Hf2TiS3Se3 (space group P3m1); rVV10; theoretical band gap: 0.20 eV
NbMn4In (space group F-43m); WC; theoretical band gap: 0.00 eV
BaS3 (space group Cmcm), on the lattice of BaSe3; DFT-r2SCAN; theoretical band gap: 1.43 eV [expt.: BaS3 (P-421m): band gap 2.51 eV (nanostructure, diffuse reflectance)]
Ca2Au (space group I4/mmm), lattice parameters set to Ca2Rh values; DFT (LDA); theoretical band gap: 0.00 eV
antiperovskite Sr3NSb, -3% equibiaxial strain in (001), other strain components zero; MS2; theoretical band gap: 0.21 eV [expt.: unstrained Sr3NSb (Pm-3m): band gap 1.15 eV (powder, diffuse reflectance)]
open-framework Si (Si24), (010) biaxial strain, ε = -1%; DD-r2SCANH; theoretical band gap: 1.08 eV [expt.: unstrained Si (Si24, orthorhombic, Cmcm): band gap 1.3 eV (direct, approximate value)]
PdAg2 (space group P-3m1), lattice parameters set to PdZn2 values; DFT (LDA); theoretical band gap: 0.00 eV
Ba2AuN (space group R-3m), lattice parameters set to Sr2AuN values; DFT-HSE06; theoretical band gap: 0.81 eV
WSnS2Se2 (space group P-3m1), on the lattice of VSnS2Se2; DFT-HSE06; theoretical band gap: 0.00 eV
Sr2Ag (space group Pnnm), at 2 GPa; DFT-HSE06; theoretical band gap: 0.00 eV
FrBaF3 (space group R3c); DFT-r2SCAN; theoretical band gap: 6.10 eV
Pd8Au2AlIn (space group P-1); DFT-PBEsol; theoretical band gap: 0.00 eV
Cs2RuO2Cl4 (space group I4/mmm); DD-RSH-CAM; theoretical band gap: 5.25 eV
CdZn2HgSeTe3 (space group Cm), (001) biaxial strain, ε = +2%; DFT-HSE06; theoretical band gap: 1.14 eV
CsK2Br3 (space group P-3m1); DFT-HSE06; theoretical band gap: 5.46 eV
Pd5In (space group P2/m); DFT-HSE06; theoretical band gap: 0.00 eV
PbSi4GeC4 (space group Cm); DFT-HSE06; theoretical band gap: 0.00 eV
cubic perovskite RbMgCl3; AK13; theoretical band gap: 6.76 eV
In2Ga2SSe3 (space group Pm), -3% equibiaxial strain in (001), other strain components zero; r2SCAN+D3(BJ); theoretical band gap: 1.55 eV
BaLaTe2 (space group R-3m); DFT-HSE06; theoretical band gap: 0.00 eV
ZrS2 (space group R-3m), (0001) biaxial strain, ε = -3%; r2SCAN+D3(BJ); theoretical band gap: 0.83 eV [expt.: unstrained ZrS2 (P-3m1): band gap 1.7 eV]
Tl2Li3I5 (space group C2/m); DFT-HSE06; theoretical band gap: 3.70 eV
GaP (space group P42/mnm); DFT-HSE06; theoretical band gap: 1.85 eV [expt.: GaP (zincblende, F-43m): band gap 2.25 eV (indirect)]
AgLi2PS4 (space group I-42m), [100]–[001] shear strain: +2.25%; M06-2X; theoretical band gap: 5.62 eV
Ni5BiTe2 (space group I4/mmm); DFT-HSE06; theoretical band gap: 0.00 eV
MgSi5 (space group P-6m2); PBEsol+D3; theoretical band gap: 0.00 eV
half-Heusler NbRuSb (space group F-43m); r2SCANh; theoretical band gap: 1.06 eV
trigonal Se (space group P3121), +3% biaxial strain in the (0001) plane; r2SCAN+rVV10; theoretical band gap: 1.27 eV [expt.: unstrained Se (hexagonal selenium, P3121): band gap 1.8 eV (quoted experimental value)]
B1 SrS, -0.8% strain applied along the [111] axis; rSCAN; theoretical band gap: 2.89 eV [expt.: unstrained SrS (rock salt, Fm-3m): band gap 4.3 eV (indirect)]
Zn6Se5O (space group Pm); r2SCAN+D4; theoretical band gap: 0.60 eV
Ag2GaBO4 (space group I-4), +1.5% equibiaxial strain in (001), other strain components zero; TASK; theoretical band gap: 1.49 eV
CuSiO3 (space group Pmma), (001) biaxial strain, ε = +0.5%; r2SCAN+rVV10 (remark: not the ground state); theoretical band gap: 1.33 eV [expt.: unstrained CuSiO3 (dehydrated dioptase, R-3): band gap 3.52 eV (powder, 300 K, UV-VIS reflectance)]